Calculated properties

With PET-OMat-S (machine-learned potential), we obtain for ordered La2AgIn0.5Ga0.5 (No. 166) a single-crystal elastic constant C44 of 11.67 GPa, a νH of 0.366, a polycrystalline longitudinal sound velocity of 3.071 km/s, a transverse acoustic velocity vT in polycrystalline form of 1.413 km/s and a ΘD (elastic) of 154.8 K. With r2SCAN+D4, we obtain for Au1 K3 Na2 O2 Te1 (No. 115) a hole effective mass mh* harmonically averaged over directions of 1.517 m_e. As measured, Nb6 O16 Sr1 (Amm2) has a = 3.954, b = 10.187, c = 14.786 Å (powder X-ray diffraction, on the paper's own axes). Calculations on Nb6 O16 Sr1 (No. 38) with DFT-HSE06 yield a unit-cell edge length a of 3.837 Å, a unit-cell parameter b of 10.35 Å, a lattice constant c of 14.80 Å, a density of 5.094 g/cm^3 and an average nearest-neighbor distance of 1.948 Å. Calculations on Ir2 Ti1 Y1 Zr1 (No. 119) with PET-OMAD-S (machine-learned potential) yield a lowest zone-center optical phonon frequency (negative if imaginary) of 79.60 cm⁻¹. Calculations on Mg1 Pb3 Se2 Te2 (No. 65) with BEEF-vdW yield a volume per atom of 31.5 A^3/atom. With DFT-r2SCAN, we obtain for Pb4SrTe5 (R-3m) (+0.8% biaxial strain in the (0001) plane) a unit-cell edge length a of 4.687 Å, a lattice constant c of 56.55 Å, a density of 7.197 g/cm^3, an average nearest-neighbor distance of 3.292 Å, a shortest Sr–X distance (X in the first shell) of 3.343 Å and a maximum distance from Sr to its first-shell neighbors of 3.343 Å. With DFT-r2SCAN, we obtain for Hg2 S2 Sn1 Te1 (No. 139) (under an applied pressure of 1.5 GPa) a volume per atom of 24.4 A^3/atom. Calculations on S3 Se5 Sn3 W1 (No. 6) with r2SCAN+rVV10 yield a formation enthalpy of -0.44 eV atom⁻¹. With DFT-HSE06, we obtain for ordered Fr2KI0.5Cl2.5 (No. 164) (under an applied pressure of 4 GPa) a conduction-band effective mass of 0.39 m_e. Calculations on Cu1 Se3 Th1 Tl1 (No. 63) with Hartree-Fock yield a computed bandgap of 7.60 eV. With DFT-r2SCAN, we obtain for Co1 Fe1 Ir2 (No. 59) (-1% (001) biaxial strain) (remark: doubtful) a strain energy Es of 3.846 meV per atom and a ⟨σ∥⟩ (tension positive) of -4.864 GPa. Calculations on Ag2 As2 Ca1 Li2 (No. 166) with DFT-PBEsol yield a DOS within ~0.2 eV of EF of 0.132 states/eV per atom. With DFT-r2SCAN, we obtain for SNF3 (Pnma) (at 4 GPa) a hole effective mass mh* harmonically averaged over directions of 2.309 m_e. When unstrained HfTe5 (Cmcm) is measured, the band gap is 0.01 eV (single crystal, 15 K, ARPES). With r2SCAN+D3(BJ), we obtain for HfTe5 (hafnium pentatelluride) (No. 63) (uniaxial strain ε = -3% along [100]) a computed bandgap of 0.00 eV. Calculations on MnRuPt2Ni2 (P2/m) with DFT-PBEsol yield a formation enthalpy of -0.06 eV atom⁻¹. With MACE-MPA-0 (machine-learned potential), we obtain for Fe2Te3 (R-3) a lowest zone-center optical phonon frequency (negative if imaginary) of 65.23 cm⁻¹. Calculations on Ba2 Bi1 Hf1 O6 (No. 2) (-1.6% (010) biaxial strain) with MACE-MPA-0 (machine-learned potential) yield a volume per atom of 15.7 A^3/atom. Calculations on Sc2AgCu2 (I4/mmm) with DFT-r2SCAN yield a formation enthalpy of -0.24 eV atom⁻¹. Calculations on C6H3I2NO3 (No. 2) with rSCAN yield a hole effective mass mh* harmonically averaged over directions of 1.426 m_e. Calculations on Cu1 Mn2 Nb1 O6 (No. 146) with CHGNet 0.3.0 (machine-learned potential) yield a lowest zone-center optical phonon frequency (negative if imaginary) of -311.0 cm⁻¹. Calculations on Ba1 Fe1 La2 O6 (No. 148) with MACE-MPA-0 (machine-learned potential) yield a lowest zone-center optical phonon frequency (negative if imaginary) of 74.48 cm⁻¹. Calculations on Co1 Ir1 Pd2 Sc4 (No. 166) with PBEsol+DMFT yield a computed bandgap of 0.00 eV. With vdW-DF2, we obtain for Bi2 Ni9 Zn1 (No. 123) a DOS within ~0.4 eV of EF of 1.041 states/eV per atom, a spin polarization near EF of -9.24 % and a largest local spin magnetic moment μ_spin of 0.267 μ_B. Calculations on Cd1 Cu4 Zr1 (No. 216) with PET-OMAD-S (machine-learned potential) yield a polycrystalline longitudinal sound velocity of 4.818 km/s, a transverse acoustic velocity vT in polycrystalline form of 2.581 km/s and a ΘD (elastic) of 355.7 K.